First-principles data

a Ge5Si(0 1 0) slab in Imm2 (18.2 Å layer with hydrogen surface passivation) was studied in HSE03, where its calculated smallest direct gap equals 1.314 eV.

A two-dimensional crystal of tungsten disulphide (WS2) in P63/mmc (1L) was studied in PBEsol, where its calculated smallest direct gap equals 1.923 eV. Measurements on bulk WS2 (P63/mmc) find a smallest direct gap of 1.97 eV (spectroscopic ellipsometry).

The neutral V_N defect in GaAl3N4 in P-43m (relative to the pure elements, supercell of 32 atoms) was studied in PET-OMat-S (machine-learned potential), where its defect formation energy equals 3.89 eV.

Within PBEsol, AlSn7Te8 in I4/mmm (long dopant–dopant distance) is found to have a shortest distance between the two Al atoms of 6.247 Å.

Within SevenNet-l3i5 (machine-learned potential), a TiVGe4(1 1 0) slab in F222 (film 8.5 angstroms in thickness) is found to have a surface energy of 1.28 J/m².

Within r²SCAN, the (10-10) surface of MgS in P63mc (10.5 Å film) (remark: doubtful: it includes the strain energy of another functional's geometry) is found to have a surface energy of 0.98 J/m².

an In4GaTe5(1 0 0) slab in C2/m (film 6.2 angstroms in thickness) was studied in PBEsol (remark: doubtful), where its density of states within about 0.2 eV of the Fermi level equals 0.183 states/eV per atom.

a fcc copper(1 1 1) slab (film 10.3 angstroms in thickness) was studied in PBEsol, where its density of states within about 0.2 eV of the Fermi level equals 0.319 states/eV per atom.

The Al_Sn defect in stannite copper zinc tin sulfide (on 1 of 4 sublattice sites) was studied in r²SCAN, where its lattice constant a equals 5.359 Å, its lattice constant c equals 10.84 Å, its mean distance from the doped site to its 4 nearest neighbours equals 2.276 Å and its change in volume per atom equals -1.805 %.

Within PBE+D3(BJ), the (11-20) surface of CsKBr2 in P-3m1 (4.7 Å film) is found to have an ionization potential of 6.13 eV.

Within PBE, a Pt2GeSi(1 0 0) slab in Pmma (film 4.9 angstroms in thickness) (remark: doubtful: it includes the strain energy of another functional's geometry) is found to have a surface energy of 0.56 J/m².

Within PBEsol, AlBNAs in R3m is found to have a volume of 12.4 Å³ per atom.

The neutral V_Ge defect in GeSiN2O in Cm (supercell size: 30 atoms) was studied in PBEsol (remark: doubtful), where its largest spin moment on one atom equals 0.671 μB.

The neutral B_P defect (next to 4 B) in AlB2P3 in P3m1 (relative to the pure elements, supercell of 24 atoms) was studied in PBE, where its defect formation energy equals 2.80 eV.

Within r2SCAN+SOC, HfNbW4Zr2Si8 in Pm is found to have a density of states within about 0.4 eV of the Fermi level of 0.461 states/eV per atom.

Within LDA, a TaNbAsP(0 1 0) slab in Imm2 (film 5.1 angstroms in thickness) (remark: doubtful: it includes the strain energy of another functional's geometry) is found to have a surface energy of 2.96 J/m².

Within r²SCAN, the Ga_Co defect in Co3PtSi4 in R3 (on 1 of 12 sublattice sites) (remark: doubtful: it includes the strain energy of another functional's geometry) is found to have a substitution energy of 3.20 eV.

Within r²SCAN, the (110) surface of Heusler MnNi2Sn in Fm-3m (8.4 Å film) is found to have a work function of 4.47 eV.

a RuB2-type osmium diboride(1 0 0) slab (film 8.7 angstroms in thickness) was studied in PBEsol, where its work function equals 5.13 eV.

Within PET-OMAD-S+D3(BJ) (machine-learned potential), a two-dimensional crystal of 2H-cadmium(II) iodide (2 layers thick) is found to have a cleavage energy of 0.37 J/m².

Within LAK, Ca substituting for La in LaBC in I4mm (1 in 8) is found to have a density of states within about 0.4 eV of the Fermi level of 0.364 states/eV per atom.

Within PBE0@PBE, zirconium oxide (ZrO2) in Pca21 is found to have a calculated smallest direct gap of 6.755 eV. Experimentally, ZrO2 (monoclinic, P21/c) has a smallest direct gap of 5.3 eV (electron energy loss spectroscopy).

Within PBE, a Ga2AlAs3(11-20) slab in P3m1 (film 4.1 angstroms in thickness) is found to have a surface energy of 0.48 J/m².

Sn3Ge5 in P-43m was studied in PBE, where its density of states within about 0.4 eV of the Fermi level equals 0.072 states/eV per atom.